DFT results

wurtzite CSi, biaxially strained by +4.5% in the (10-10) plane, cell otherwise fixed / HSE06@PBE / calculated band gap 2.99 eV [experiment: unstrained CSi (2H, P63mc): band gap 3.2 eV]
cubic perovskite CaCsF3 in No. 221 / GW (G0W0 from PBE) / calculated band gap 10.52 eV
CdHgS2 in No. 8 / GGA-PBEsol / calculated band gap 0.23 eV
Sc2C in R-3m / GGA-PBEsol / calculated band gap 0.00 eV
zinc-blende InP, +1.5% equibiaxial strain in (001) / DFT-LDA / calculated band gap 0.26 eV [experiment: unstrained InP (sphalerite, F-43m): band gap 1.35 eV (at Γ)]
Br3Sc in No. 221 / HSE03 / calculated band gap 2.88 eV [experiment: Br3Sc (R-3): optical gap 3.5 eV (p to d band edge, approximate, optical absorption)]
BeHgS2 in R3m, +1.2% uniaxial strain along [0001] / HSE06@PBE / calculated band gap 1.75 eV
MoP3TaW in No. 156 / PW91 / calculated band gap 0.00 eV
ε-H2Zr, -1.2% [100] uniaxial strain / GGA-PBEsol / calculated band gap 0.00 eV
β-cristobalite O2Si in No. 122, +2.25% equibiaxial strain in (001) / GLLB-SC / calculated band gap 10.26 eV [experiment: unstrained O2Si (quartz, P3121): band gap 9.0 eV (approximate)]
C2Sr in No. 139, lattice parameters set to CaC2 values / HSE06@PBE / calculated band gap 2.27 eV
1T-S2Sn, -0.5% equibiaxial strain in (0001) / r2SCAN+D3(BJ) / calculated band gap 1.80 eV [experiment: unstrained S2Sn (berndtite, P-3m1): band gap 2.1 eV]
Li3Sb in No. 225 / GW (G0W0 from PBE) / calculated band gap 1.42 eV [experiment: band gap 1.25 eV (β)]
F2Pb in No. 225 / DFT-LDA / calculated band gap 4.16 eV [experiment: band gap 5.0 eV (CaF2 type, approximate)]
cubic KO3Ta, +0.75% equibiaxial strain in (001) / HSE06@PBE / calculated band gap 3.90 eV [experiment: unstrained KO3Ta (perovskite, Pm-3m): band gap 3.5 eV (approximate)]
LiNiH2 in P4/mmm / HSEsol / calculated band gap 0.00 eV
diamond (C), +2% equibiaxial strain in (001) / GW (G0W0 from PBEsol) / calculated band gap 4.68 eV [experiment: unstrained C (diamond, Fd-3m): band gap 5.47 eV]
β-Y2Si2O7 in C2/m / GGA-PBEsol / calculated band gap 4.83 eV
otavite (CCdO3) / HSE06@PBE / calculated band gap 4.66 eV
YIr2 in Fd-3m, on the lattice of YAl2 / WC / calculated band gap 0.00 eV [experiment: unstrained YIr2 (Fd-3m): band gap 0 eV (a metal, no gap)]
2H delafossite CuO2Y / HSE / calculated band gap 3.50 eV [experiment: CuO2Y (phase not stated): optical gap 3.5 eV]
wurtzite SZn, -3% [0001] uniaxial strain / vdW-DF / calculated band gap 2.13 eV [experiment: unstrained SZn (2H, P63mc): band gap 3.91 eV (2 K, gap at Gamma)]
cubic perovskite CsCaBr3 in Pm-3m / HSE06@PBE / calculated band gap 5.57 eV
tetragonal PtS, +1.5% [001] uniaxial strain / GGA-PBEsol / calculated band gap 0.42 eV [experiment: unstrained PtS (P42/mmc): band gap 1.4 eV (powder, diffuse reflectance)]
C40 Si2V / DFT-LDA / calculated band gap 0.00 eV [experiment: band gap 0 eV (a metal, no gap)]
trigonal LiNbO3, P = 16 GPa / HSE06@PBE / calculated band gap 5.63 eV [experiment: LiNbO3 (R3c) at ambient pressure: band gap 4.0 eV (approximate)]
ScInAlN3 in P3m1, on the lattice of ScInGaN3 / GGA-PBEsol / calculated band gap 1.65 eV
AlGaN2 in No. 166 / GGA-PBEsol / calculated band gap 1.98 eV
Mo2W3 in No. 139 / GGA-PBE / calculated band gap 0.00 eV
fluorite-type PtSn2 in No. 225, +3% [111] uniaxial strain / GGA-PBEsol / calculated band gap 0.00 eV
antifluorite Rb2S in No. 225, +1.5% [001] uniaxial strain / HSE06@PBE / calculated band gap 2.89 eV
MgO2Zn in No. 156, +0.75% equibiaxial strain in (0001) / HSE06@PBE / calculated band gap 3.59 eV [experiment: MgO2Zn (alloy, P63mc): band gap 4.5 eV (film)]